hexagonal NiCo3 in P-6m2 by r2SCAN+rVV10 → net moment 1.51 μB/atom
cubic Mo7Nb in Im-3m by r2SCAN → density 9.988 g/cm³, mean distance to the nearest neighbour 2.743 Å, lattice constant a 6.335 Å, mean distance from the Nb site to its 8 nearest neighbours 2.743 Å
cubic ordered W0.5Mo0.5 in Fd-3m by HSE06 → calculated band gap 0.00 eV
trigonal InSbTeO6 in P312 by PBEsol → lowest optical phonon at the zone centre (negative if imaginary) 57.02 cm⁻¹
cubic manganese aluminum in Pm-3m, ε_biax = +2% in the (111) plane, all other strains zero by r2SCAN → density of states within about 0.2 eV of the Fermi level 0.502 states/eV per atom, mean Fermi velocity 5.489 10⁵ m/s, spin polarisation near the Fermi level -46.43 %, largest spin moment on one atom 3.489 μB, energy relative to the unstrained cell 10.38 meV/atom, mean in-plane stress, positive in tension 5.695 GPa; vs experiment: unstrained MnAl (τ, P4/mmm): ordered moment = 1.94 μB (for Mn)
rhombohedral MoCr3Nb2 in R-3m, ε_biax = +1% in the (0001) plane, all other strains zero by r2SCAN+SOC → density of states within about 0.2 eV of the Fermi level 1.083 states/eV per atom, energy relative to the unstrained cell 4.639 meV/atom, mean in-plane stress, positive in tension 4.939 GPa
RhPtZnCd in Pmmm by PBEsol → lowest optical phonon at the zone centre (negative if imaginary) 63.82 cm⁻¹, electron-phonon coupling constant λ 0.118, electrons' mean free path at 300 K 31.98 nm
orthorhombic ordered Si0.5Sn0.5 in Pmma, (001) plane strained biaxially by +1.2% by vdW-DF-C09 → energy relative to the unstrained cell 1.682 meV/atom, mean in-plane stress, positive in tension 0.901 GPa
zinc-blende Si0.5Ge0.5, ε_biax = +2% in the (110) plane, all other strains zero by AM05 → energy relative to the unstrained cell 10.05 meV/atom, mean in-plane stress, positive in tension 3.570 GPa
monoclinic AgYCaS3 in C2/m by r2SCAN+D3(BJ)-ATM → energy of formation -1.91 eV/atom
TiS2 in C2/m by PET-OMAD-S (machine-learned potential) → volume 18.2 Å³/atom; vs experiment: TiS2 (P-3m1): volume = 18.96 Å³/atom (diffraction)
rhombohedral BeCs4As2 in R-3m, lattice parameters set to Cs4BeP2 values by PBEsol → calculated smallest direct gap 1.516 eV